Computed values

ZnHfF6 in R-3; PET-MAD-S 1.6 (machine-learned potential); wavenumber of the lowest-lying optical phonon at the Brillouin zone centre (negative if imaginary) 89.91 cm^-1
ZrTaGa4Al6 in I-42m; PET-OMat-S (machine-learned potential); volume per atom 17.7 A^3/atom
BiOsBa$_2$O$_6$ in R$\bar{3}$, #148, at 6 GPa; SevenNet-l3i5+D3(BJ) (machine-learned potential) (remark: not the ground state; without LO-TO splitting); highest optical phonon frequency at Γ 738 cm^-1
AlGa$_2$Sb$_3$ in P6$_3$mc, #186; r²SCAN; mass density 5.066 g/cm3; average nearest-neighbor distance ⟨d$_{NN}$⟩ 2.659 angstrom; lattice parameter a 4.332 angstrom; unit-cell parameter c 21.44 angstrom; mean distance d$_{avg}$ of the 4 nearest atoms from the Sb site 2.662 angstrom
Ga4AlBN6 in R3, at 6 GPa; HSE06; calculated E$_{gap}$ 4.30 eV
WO3 in Pm-3m, +1.2% biaxial strain in the (111) plane; PBEsol+SOC; volume per atom 13.8 A^3/atom; vs expt.: unstrained WO3 (P21/c): volume 13.24 Å³/atom (diffraction)
RhY$_3$Mg$_3$Si$_2$ in P$\bar{6}$2m, #189; HSE06 (remark: doubtful: it includes the strain energy of another functional's geometry); heat of formation -0.74 eV per atom
Li$_2$PtCa in P4/mmm, #123, on the lattice of CaPtAu2; PBEsol; wavenumber of the lowest-lying optical phonon at the Brillouin zone centre (negative if imaginary) 54.13 cm^-1
Ga$_2$MgSe$_4$ in P$\bar{4}$2m, #111, on the lattice of MgAl2Se4; LDA; calculated min. direct gap 1.264 eV; vs expt.: unstrained Ga2MgSe4 (defect chalcopyrite-like, tetragonal, I-4): band gap 2.96 eV (powder, 300 K, UV-Vis-NIR diffuse reflectance)
Al$_2$Ga$_2$PAs$_3$ in Pmm2, #25; HISS; calculated E$_{gap}$ 2.24 eV
hexagonal Ga$_2$S$_3$ in P6$_1$, #169; r²SCAN; wavenumber of the lowest-lying optical phonon at the Brillouin zone centre (negative if imaginary) 45.09 cm^-1; mean high-frequency relative permittivity 5.461; long-wavelength index of refraction (isotropic average) 2.337; vs expt.: Ga2S3 (γ, F-43m): electronic permittivity 5.8 (298 K, infrared reflectivity)
Sr$_2$PN in Cm, #8; r2SCAN+SOC; heat of formation -0.74 eV per atom
MgCa$_2$PAs in Cmc2$_1$, #36, +1.6% biaxial strain in the (010) plane; WC; strain energy 3.713 meV atom⁻¹; average in-plane stress (tensile positive) 1.504 GPa
MgCaTe$_2$ in R$\bar{3}$m, #166; PBEsol; Debye characteristic temperature from elastic data 260.2 K
GaV in Cmcm, #63, +1.5% biaxial strain in the (001) plane; HSE06; average DOS within approximately ±0.2 eV of the Fermi level 0.246 states/eV per atom; mean Fermi speed 4.752 10⁵ m/s
black P in Cmce, #64, +1.5% shear strain between [100] and [001]; r2SCAN+D3(BJ); average nearest-neighbor distance ⟨d$_{NN}$⟩ 2.204 angstrom; minimum distance from P to its nearest neighbors 2.204 angstrom; longest P–neighbour distance in the first coordination sphere 2.246 angstrom
Al$_2$Zn$_3$Te$_6$ in R3, #146; mTASK; calculated E$_{gap}$ 2.90 eV
MgPb$_3$Se$_4$ in P4/mmm, #123; PET-OMat-S (machine-learned potential); heat of formation -0.67 eV per atom
Co$_4$Mo$_3$Mn in I4/mmm, #139; r²SCAN (remark: doubtful); net magnetic moment μ 0.14 μB/atom
Cd$_4$KSb$_3$ in P4/mmm, #123; MACE-MPA-0 (machine-learned potential) (remark: without LO-TO splitting); highest optical phonon frequency at Γ 133 cm^-1
TiSiC$_2$ in P$\bar{4}$m2, #115, at 3 GPa; BEEF-vdW; volume per atom 11.7 A^3/atom
Pd$_2$Si in I4/mmm, #139; HSE06; calculated E$_{gap}$ 0.00 eV; vs expt.: Pd2Si (P-62m): band gap 0 eV (a metal, no gap)
Sn$_2$Se in P6$_3$/mmc, #194; HSE06 (remark: without LO-TO splitting); highest optical phonon frequency at Γ 143 cm^-1
Lu3InC6N12 in R3; r2SCAN+SOC; directional harmonic mean hole mass ⟨1/m$_h$*⟩⁻¹ 1.825 m₀; energy of mixing ΔE$_{mix}$ (reference states: Lu$_2$C$_3$N$_6$ and In$_2$C$_3$N$_6$, both in space group R$\bar{3}$c) 4.666 meV atom⁻¹